Calculated properties

[DFT (PBEsol)] rhombohedral Sb (R-3m), +0.5% uniaxial strain along [1-100]: strain energy per atom = 0.141 meV/atom, uniaxial stress (tension positive) = 0.289 GPa
[DFT (PBEsol)] antifluorite lithium selenide: lattice thermal conductivity (κxx + κyy + κzz)/3 at 300 K = 10.96 W/mK, mean κ_lat of the monoisotopic crystal at T = 300 K = 11.97 W/mK
[PET-OMAD-S (machine-learned potential)] α-Sn (Fd-3m), +1.5% biaxial strain in the (110) plane: mean atomic volume = 35 Å³/atom; vs experimental value: unstrained Sn (Fd-3m): volume 34.19 Å³/atom (diffraction)
[DFT (PBEsol)] face-centered tetragonal indium, uniaxial [100] strain of +2%: ρ = 7.442 g/cm³, mean nearest-neighbour (NN) spacing = 3.273 Å, average lateral strain = -0.937 %; vs experimental value: unstrained In (A6, I4/mmm): density 7.31 g/cm³ (298 K)
[r2SCAN meta-GGA] MgCN2 (R-3m), +1.2% biaxial strain in the (0001) plane: unit-cell parameter a = 3.295 Å, lattice constant c = 14.08 Å, ρ = 2.422 g/cm³, mean nearest-neighbour (NN) spacing = 1.472 Å, shortest N nearest-neighbour distance = 1.227 Å, longest N bond length in the first coordination shell = 1.227 Å; vs experimental value: unstrained MgCN2 (R-3m): a = 3.273, c = 14.128 Å (powder X-ray diffraction)
[DFT (PBEsol)] intermetallic V₃Co (Pm-3n) (remark: without LO-TO splitting): highest Γ-point phonon frequency = 382 cm^-1
[r2SCAN meta-GGA] hcp magnesium metal (P6₃/mmc), P = 2 GPa: electrical resistivity at 300 K = 4 μΩ·cm; vs experimental value: Mg (hcp, P63/mmc) at ambient pressure: resistivity 4.46 μΩ cm (293 K)
[r2SCAN meta-GGA] intermetallic TiIrAl (I4mm): ΘD (elastic) = 395.4 K
[DFT (PBEsol)] cadmium diarsenide (I4₁22): lowest zone-center optical phonon frequency (negative if imaginary) = 49.83 cm^-1, lattice thermal conductivity (κxx + κyy + κzz)/3 at 300 K = 3.147 W/mK, κL (⊥ c, 300 K) = 2.345 W/mK, phonon thermal conductivity along the c-axis at 300 K = 4.752 W/mK, mean κ_lat of the monoisotopic crystal at T = 300 K = 3.166 W/mK
[RPBE] Ta (Im-3m): DOS near EF (about ±0.2 eV) = 1.360 states/eV per atom, average Fermi velocity = 5.789 10⁵ m/s
[WC] sodium iodide (Fm-3m): effective mass of electrons = 0.26 m_e
[DFT-LDA] Ga₃P₂N (I-4m2): mean atomic volume = 16 Å³/atom
[PET-OMat-S (machine-learned potential)] rock-salt lanthanum antimonide, (001)-plane biaxial strain: -2%: strain energy per atom = 12.39 meV/atom, direction-averaged in-plane stress σip (positive for tension) = -3.006 GPa
[GW (G0W0@PBE)] antifluorite Rb2S (Fm-3m): theoretical minimum direct band gap = 4.059 eV
[DFT (PBEsol)] ordered Sc₀.₂₅In₀.₅Ga₀.₂₅N (R-3m): mean atomic volume = 11 Å³/atom
[DFT (PBEsol)] tetragonal zirconium dihydride, -3.6% strain along the [100] axis, no transverse cell relaxation: DOS near EF (about ±0.2 eV) = 0.212 states/eV per atom, average Fermi velocity = 4.276 10⁵ m/s, unscreened plasma energy averaged over polarisation directions = 3.763 eV, direction-averaged ρλ = 18.34 10⁻¹⁶ Ω m², strain energy per atom = 9.396 meV/atom, uniaxial stress (tension positive) = -9.242 GPa